Computed values

| Formula | Space group | System | Theory | Remark | Result | measured |
|---|---|---|---|---|---|---|
| Ti₂Si₂MoC₅ | No. 160 | - | PET-MAD-S 1.6 (machine-learned potential) | without LO-TO splitting | highest zone-center phonon 879 cm-1 | - |
| CoCl2 | - | sheet, +4% uniaxial strain along a shortest lattice vector | DFT-PBE | - | magnetic moment 1.00 μB/atom | - |
| Fe₆CoMn | No. 25 | under 12 GPa | DFT-PBEsol | - | lattice constant a 3.821 Å; lattice constant b 4.825 Å; lattice constant c 4.183 Å; density 9.667 g/cm³; mean distance to the nearest neighbour 2.361 Å; shortest distance from Mn to its first shell of neighbours 2.368 Å | - |
| Al₅GaP₆ | No. 8 | - | revPBE | doubtful | electron effective mass 0.35 m_e | - |
| In₂Sc₂YN₅ | No. 166 | - | PET-MAD-S 1.6 (machine-learned potential) | - | formation energy -1.25 eV/atom | - |
| C₇Si | No. 156 | - | DFT-PBEsol | - | volume 6.8 Å³/atom | - |
| alpha-cristobalite silicon dioxide | No. 92 | - | DFT-PBE | - | volume 15.3 Å³/atom | volume 14.35 Å³/atom (diffraction) |
| WTiCGe | R3m | - | PET-MAD-S 1.6 (machine-learned potential) | without LO-TO splitting | highest zone-center phonon 646 cm-1 | - |
| BaLiAs | No. 187 | under biaxial strain of -1.2% in the (0001) plane | hybrid DFT (HSE06) | - | computed band gap 1.22 eV | - |
| Zn₂NBr | - | 2D sheet, biaxial in-plane strain ε = +1% | PET-OMat-S (machine-learned potential) | - | lowest optical phonon at the zone centre (negative if imaginary) 68.44 cm⁻¹ | - |
| Co₃Hf | No. 166 | - | PET-OMat-S (machine-learned potential) | - | volume 12.8 Å³/atom | - |
| GaFe₂N₃ | No. 44 | under biaxial strain of -1.2% in the (100) plane | DFT-PBE | - | longest distance from N to its first shell of neighbours 1.980 Å; strain normal to the (100) plane 1.011 % | - |
| Zn₂Cd₄Se₃Te₃ | No. 8 | uniaxially strained by -3.6% along [010] | DFT-PBE | - | volume 30.3 Å³/atom | - |
| TaTiO₄ | No. 115 | - | DFT (LDA) | - | volume 9.8 Å³/atom | - |
| γ-Ta₂Ba₄O₉ | No. 176 | under biaxial strain of -1.2% in the (0001) plane | HSEsol | - | computed smallest direct gap 5.637 eV | - |
| SnHfSe₄ | No. 10 | - | DFT (LDA) | - | density of states within about 0.2 eV of the Fermi level 0.251 states/eV per atom | - |